HSE06@PBE gives the InGaN$_{2}$ (11$\bar{2}$0) surface (R3m, no. 160) (thickness t = 8.5 Å) an electron affinity (EA) of 4.6 eV. SCAN gives the neutral Nb vacancy (site 3 of 5) in TaNb$_{5}$C$_{2}$N$_{4}$ (P1, no. 1) (24-atom simulation cell) a density of states N(E) averaged over approximately E$_{F}$ ± 0.4 eV of 0.326 states/eV per atom. r²SCAN gives a freestanding sheet of Ge$_{2}$Al$_{2}$S$_{5}$ (P$\bar{3}$m1, no. 164) (number of layers: 1) (remark: doubtful: it includes the strain energy of another functional's geometry) a formation energy per atom of -0.7 eV/atom. r²SCAN gives the NiSi$_{2}$ (111) surface (Fm$\bar{3}$m, no. 225) (thickness t = 6.2 Å) a work function Φ of 4.6 eV. In experiments on NiSi2 (Fm-3m), the work function is 5.03 eV. HSE06@PBE gives the (10-10) surface of wurtzite ZnS (P63mc) (6.7 Å film) an electron affinity (EA) of 3.4 eV. In experiments on ZnS (cubic, F-43m), the electron affinity is 3.9 eV (298 K). GGA-PBEsol gives the Co$_{2}$GeS$_{2}$Se (001) surface (P2$_{1}$, no. 4) (thickness t = 11.1 Å) a surface energy per unit area of 0.9 J/m². revPBE predicts that sphalerite-type CdSe has an atomic volume of 30 Å³ per atom. Experimentally, CdSe (P63mc) has a volume of 28.05 Å³/atom (diffraction). GGA-PBE predicts that Fe$_{2}$CoPt$_{2}$Ni$_{3}$ (C2/m, no. 12) has a lattice constant a of 8.986 Å, a lattice constant b of 5.278 Å, a c-axis length of 5.170 Å, a ρ$_{calc}$ of 12.18 g/cc, an average nearest-neighbor distance ⟨d$_{NN}$⟩ of 2.585 Å and an interaxial angle β in the conventional cell of 125.0 degrees.